First-principles data

formula, symmetry, method, Reuss-averaged bulk modulus at 300 K (PBEsol) [GPa], experimental value
strontium metatantalate, "P3̄1m, no. 162", "PBEsol, Reuss's bound at 300 K", 84.2, -
Zr₃Nb₆Ge₂C₇, "R3̄m, no. 166", "PBEsol, Reuss's bound at 300 K", 225.4, -
cristobalite-like boron phosphate, -, "PBEsol, Reuss's bound at 300 K", 51, "bulk modulus = 56 GPa (powder, high-pressure X-ray diffraction)"
LuFeB₄, "Cmmm, no. 65", "PBEsol, Reuss's bound at 300 K", 227.6, -
Zr3B4C, R-3m, "PBEsol, Reuss's bound at 300 K", 236, -
cherepanovite (rhodium monoarsenide), -, "PBEsol, Reuss's bound at 300 K", 172, -
Pd3Cd4Ga, I4/mcm, "PBEsol, Reuss's bound at 300 K", 101.2, -
copper(II) sulfide, "F4̄3m, no. 216", "PBEsol, Reuss's bound at 300 K", 94.9, -
Cu₄HfS₄, "P4̄3m, no. 215", "PBEsol, Reuss's bound at 300 K", 80.9, -
Cu2ZnGa, Pmmn, "PBEsol, Reuss's bound at 300 K", 119.5, -
YB2C2, P4/mbm, "PBEsol, Reuss's bound at 300 K", 155.2, bulk modulus = 116 GPa (polycrystal)
Ce₃TiBi₅, "P6₃/mcm, no. 193", "PBEsol, Reuss's bound at 300 K", 59.9, -